DFT (PBEsol) gives PdPb2 (I4/mcm) a ΔEf of -0.21 eV atom⁻¹. MS2 gives orthorhombic PdSe2 (Pbca) a ΔEf of -0.27 eV atom⁻¹. revTPSS gives α-FeP4 a ΔEf of -0.38 eV atom⁻¹. optB86b-vdW predicts that CsBi4Te6 (C2/m) has a ΔEf of -0.37 eV atom⁻¹. OFR2 gives awaruite (FeNi3) a ΔEf of -0.09 eV atom⁻¹. DFT (PBEsol) gives Pd2Al (Pnma) a ΔEf of -0.84 eV atom⁻¹. r²SCAN, corrected for spin-orbit coupling gives ferberite (FeWO4) a ΔEf of -2.04 eV atom⁻¹. In the lab, it shows a formation enthalpy of -1155 kJ/mol (298 K). PBE+D3 predicts that RhPb (P6/mmm) has a ΔEf of -0.04 eV atom⁻¹. Experiment gives it a formation enthalpy of -33 kJ/mol, or -0.171 eV/atom (high-temperature direct synthesis calorimetry). PBE0 gives FeBr2 (P-3m1) a ΔEf of -1.03 eV atom⁻¹. When it is measured, the formation enthalpy is -57.15 kcal/mol (298 K). vdW-DF2 gives Rh2O3 (R-3c) a ΔEf of -0.99 eV atom⁻¹. When Rh2O3 (phase not stated) is measured, the formation enthalpy is -91.5 kcal/mol (298 K). RPBE gives Bi2MoO6 (P21/c) (remark: it relaxed far from the starting structure) a ΔEf of -1.52 eV atom⁻¹. vdW-DF3-opt2 gives tetragonal Na3SbS4 (P-421c) a ΔEf of -0.82 eV atom⁻¹. r²SCAN+D3 predicts that ZrIrSn (P-62c) has a ΔEf of -0.86 eV atom⁻¹. OFR2 predicts that PrFe4P12 (Im-3) has a ΔEf of -0.63 eV atom⁻¹. HSE06 hybrid DFT gives C14 ScOs2 a ΔEf of -0.39 eV atom⁻¹. RPBE predicts that BaFeSi4O10 (P4/ncc) has a ΔEf of -2.48 eV atom⁻¹. DFT (PBE) gives chalcopyrite CuAlS2 a ΔEf of -0.82 eV atom⁻¹. r²SCANh predicts that ErAG (Er3Al5O12) has a ΔEf of -3.65 eV atom⁻¹. r²SCAN+D4 predicts that Heusler Ni2MnSn (Fm-3m) has a ΔEf of -0.26 eV atom⁻¹. As measured, Ni2MnSn (Fm-3m) has a formation enthalpy of -119 kJ/mol (give or take 0.03, by high-temperature direct reaction calorimetry). HSE06 hybrid DFT predicts that NbRh3 (Pm-3m) has a ΔEf of -0.68 eV atom⁻¹. B3LYP gives MgNb2O6 (Pbcn) a ΔEf of -3.04 eV atom⁻¹. In the lab, it shows a formation enthalpy of -2576 kJ/mol, or -2.966 eV/atom (powder, DSC heat of reaction of MgO with Nb2O5). RPBE predicts that rhombohedral BiI3 (remark: it relaxed far from the starting structure) has a ΔEf of -0.51 eV atom⁻¹. Measurements on it find a formation enthalpy of -150 kJ/mol (298 K). vdW-DF3-opt2 predicts that SiP2O7 (Pa-3) has a ΔEf of -2.38 eV atom⁻¹. DFT (PBE) predicts that wurtzite CdSe (P63mc) has a ΔEf of -0.63 eV atom⁻¹. In the lab, it shows a formation enthalpy of -147.1 kJ/mol, or -0.7623 eV/atom (α, 298.15 K, third-law evaluation, Knudsen effusion vapour pressure).